DFT results

r²SCAN run on Ca9ReO9 (P4/nmm, tetragonal) finished: bulk modulus = 125 GPa
r²SCAN run on Pd6Sn2B (Fm-3m) finished: bulk modulus = 158 GPa
a fit to the RPA's screening (on r2SCAN's bands) run on Ca3AlAs3 (Pnma, orthorhombic) finished: inverse range of the screening = 1.20 Å⁻¹
r2SCAN0 run on MnAl7F24 (P-1, triclinic) finished: energy of formation = -3.85 eV/atom
r²SCAN run on CrB2 (Pmmn) finished: shear modulus = 220 GPa, Young's modulus = 497 GPa; vs lab value: CrB2 (P6/mmm): shear modulus = 175 GPa (single crystal, 300 K, rectangular parallelepiped resonance), Young's modulus = 540 GPa
r²SCAN run on ScZr3C3Br2 (P2/c, monoclinic) finished: shear modulus = 34 GPa, Young's modulus = 84 GPa
r²SCAN run on Pt3AuSi (P4/nmm, tetragonal), (102) face finished: work function = 5.24 eV
r²SCAN run on Gd2W3O12 (Pbcn) finished: energy of formation = -2.81 eV/atom; vs lab value: Gd2W3O12 (C2/c): formation enthalpy = -4607 kJ/mol (298 K)
r2SCAN+U run on Cs3MoO5 (Ibam, orthorhombic) finished: shear modulus = 13 GPa, Young's modulus = 33 GPa
r²SCAN run on Ca2SnTe3 (P-3m1, trigonal) finished: volume = 32.8 Å³/atom
r2SCAN+D4 run on GeAs2Te4 (R-3m) finished: energy of formation = 0.01 eV/atom
HSE06 run on Ca2LaGa3HfSi2O14 (C2, monoclinic) finished: calculated least direct gap = 5.93 eV, density = 5.02 g/cm³, energy above competing phases = 14 meV/atom
r2SCAN+rVV10 run on Th2CdZnAs2N2 (Pccm), (121) surface finished: semilocal electron affinity = 3.02 eV, semilocal ionisation energy = 4.02 eV
r²SCAN run on Ta2Os5Ga2 (Cmcm, orthorhombic) finished: net moment = 0.00 μB/atom
r²SCAN run on KTa(BO3)2 (R-3) finished: density = 4.47 g/cm³, cohesive energy = 6.59 eV/atom
r2SCAN+rVV10 run on Bi2MnSe4 (C2/m, monoclinic) finished: energy of formation = -0.58 eV/atom